ZnSc₂GeO₆ (P6̄m2) / LDA / electron effective mass m*: 0.48 mₑ
Fe₇Ni (C2/m), uniaxial [100] strain of +1.6% / LDA (VWN) / total magnetic moment per atom: 2.18 μB per atom
CaLaBi2O6 (Fm-3m), on the lattice of CaLaTi2O6 / PBE (remark: doubtful) / N(E) within ~0.2 eV of EF: 0.586 states/eV per atom
ordered Ba₀.₅Ca₀.₅TiO₃ (P4/mmm), pressurized to 4 GPa / PBEsol (remark: doubtful) / reciprocal of the direction-averaged inverse hole effective mass: 1.115 mₑ
Ag₆GaSn (Pmm2), ε_biax = +1.5% in the (001) plane / PBEsol (remark: doubtful) / strain energy per atom: 3.262 meV per atom
ordered Si₀.₅Ge₀.₅ (Pmma), (010) plane strained biaxially by +3%, remaining dimensions unchanged / Tersoff (force field) (remark: without LO-TO splitting) / highest-frequency Γ mode without LO–TO splitting: 458 cm^-1 [lab value: Si0.5Ge0.5 (diamond-type random alloy, Fd-3m): highest zone-centre phonon 490 cm⁻¹ (film, 300 K, Raman scattering)]
wurtzite InSb (P6₃mc), uniaxial [11̄00] strain of -0.75% / PBEsol (remark: without LO-TO splitting) / highest-frequency Γ mode without LO–TO splitting: 176 cm^-1 [lab value: unstrained InSb (zincblende, F-43m): highest zone-centre phonon 179.6 cm⁻¹ (300 K, polarized micro-Raman)]
BaSrZr2O6 (P4/mmm) / PBE / ρ_calc: 5.619 g/cm³ / average nearest-neighbor distance: 2.275 Å / cell length a: 5.949 Å / lattice parameter c: 4.204 Å / average distance from the Zr site to its 6 nearest neighbors: 2.103 Å
Sr₂AlVO₆ (Fm3̄m) / PBEsol / ρ_calc: 5.330 g/cm³ / average nearest-neighbor distance: 2.043 Å / cell length a: 7.577 Å / average distance from the Al site to its 6 nearest neighbors: 1.909 Å
YZnSn (Ima2), on the lattice of LaZnSn / PBEsol / average nearest-neighbor distance: 2.787 Å / average distance from the Y site to its 12 nearest neighbors: 3.357 Å
CaPbZr₂O₆ (Amm2) / SevenNet-0 (machine-learned potential) / VRH shear modulus G: 45.34 GPa / Young's modulus (Voigt–Reuss–Hill average): 118.1 GPa / E − E(P4/mmm): -82.68 meV per atom / Poisson's ratio (Hill): 0.302 / speed of sound (longitudinal, polycrystalline): 5.161 km/s / transverse sound velocity vt of the polycrystalline aggregate: 2.747 km/s
BaTiO₃ (C222₁) / PBE / electron effective mass m*: 0.69 mₑ [lab value: BaTiO3 (phase not stated): electron mass 10 m_e (smallest effective mass, slightly oxygen-deficient)]